1. Ge<sub>3</sub>Se<sub>2</sub>S (Amm2), -1.6% (001) biaxial strain: r2SCAN-L calculated band-gap energy 0.00 eV
2. lanthanum zirconium niobium oxide (LaZrNbO<sub>6</sub>) (P-31c), at the lattice parameters of LaTiNbO<sub>6</sub>: HSE06 calculated band-gap energy 5.37 eV
3. ordered Cd<sub>0.25</sub>Zn<sub>0.75</sub>O (R-3m), +2% biaxial strain parallel to (0001), zero out-of-plane strain: HSE06 calculated band-gap energy 1.73 eV; vs experiment: Cd0.25Zn0.75O (alloy, P63mc): band gap = 2.46 eV (film, near-band-edge luminescence)
4. Au6Cd (R-3), at 5 GPa: r2SCAN calculated band-gap energy 0.00 eV
5. cadmium zirconium nitride (CdZrN<sub>2</sub>) (I4<sub>1</sub>/amd): HSE06 calculated band-gap energy 1.51 eV
6. lead tin sulfide (Pb<sub>2</sub>SnS<sub>3</sub>) (Pmmn), +1% biaxial strain parallel to (001), zero out-of-plane strain: HSE06 calculated band-gap energy 1.25 eV
7. chalcopyrite CdGeAs<sub>2</sub>, -1.2% (100) biaxial strain: HSE06 calculated band-gap energy 0.51 eV; vs experiment: unstrained CdGeAs2 (I-42d): band gap = 0.57 eV
8. silver indium selenide (AgInSe<sub>2</sub>) (R-3m), [0001], [11-20] shear strain component = +3.6%: PBEsol calculated band-gap energy 0.00 eV; vs experiment: unstrained AgInSe2 (I-42d): band gap = 1.18 eV
9. Mn<sub>2</sub>GeBr<sub>6</sub> (P-31m): TASK calculated band-gap energy 3.85 eV
10. TaPt (Pmma): HSE06 calculated band-gap energy 0.00 eV; vs experiment: TaPt (phase not stated): band gap = 0 eV (a metal, no gap)
11. LiYPo<sub>2</sub> (R-3m): r2SCANh calculated band-gap energy 1.60 eV
12. In2S (Fmm2): r2SCAN calculated band-gap energy 0.00 eV
13. magnesium cadmium oxide (Mg<sub>2</sub>Cd<sub>5</sub>O<sub>7</sub>) (Imm2): HSE06 calculated band-gap energy 1.69 eV
14. titanium molybdenum germanide (TiMo<sub>5</sub>Ge<sub>2</sub>) (P-4m2), at 12 gigapascals: HSE06 calculated band-gap energy 0.00 eV
15. intermetallic La<sub>4</sub>IrRh<sub>3</sub>Au<sub>2</sub> (Cm), +0.75% [100] uniaxial strain: HSE06 calculated band-gap energy 0.00 eV
16. Cd5Mg2Te7 (R3m), -1.6% uniaxial strain along [0001]: HSE06 calculated band-gap energy 1.85 eV